Pt$_3$Ge (I4/mcm), 9 GPa | r2SCAN | V/N: 14.8 Å3/atom
AlWMo$_4$ (C2/m), +1% (001) biaxial strain | EAM (force field) | V/N: 16.1 Å3/atom
Bi$_3$Ba$_4$LiO$_{12}$ (Im-3m) | HSE06 | V/N: 15.3 Å3/atom
In$_6$P$_4$AsSb (P3m1), -1% (0001) biaxial strain | PET-MAD-S 1.6 (machine-learned potential) | V/N: 27.1 Å3/atom
TaGaBa$_4$O$_8$ (Cmmm) | r2SCAN | V/N: 15.7 Å3/atom
Nb$_2$TaN$_3$ (Immm), 6 GPa | SevenNet-l3i5 (machine-learned potential) | V/N: 10.8 Å3/atom
MnTiSe$_8$ (P422) | MACE-MPA-0 (machine-learned potential) | V/N: 23.1 Å3/atom
InPt$_2$Pu$_2$ (P4/mbm) | PBEsol (remark: not the ground state) | V/N: 21.5 Å3/atom
VNbBr$_6$ (Fm-3m) | PBEsol | V/N: 32.7 Å3/atom
BiRuO$_3$ (Pm-3m) | PET-OMat-S (machine-learned potential) | V/N: 12.6 Å3/atom
Cr3Si-type PtV$_3$, -3% uniaxial deformation along [111] | PBEsol | V/N: 13.4 Å3/atom; vs expt.: unstrained PtV3 (Pm-3n): volume 13.89 Å³/atom (diffraction)
Ni$_4$La$_4$Ge$_2$AsP (Imm2), +0.8% uniaxial deformation along [010] | PBEsol | V/N: 20.0 Å3/atom
AlCr$_2$Hf$_2$C$_3$ (P6$_3$/mmc) | PBEsol | V/N: 12.0 Å3/atom
MgGa2GeN4 (Pmm2) | LDA | V/N: 11.5 Å3/atom
ordered PbS0.25Se0.25Te0.5 (P4/mmm) | SevenNet-l3i5 (machine-learned potential) | V/N: 32.2 Å3/atom
In$_2$AsP (Imma) | PET-OMAD-S (machine-learned potential) | V/N: 21.5 Å3/atom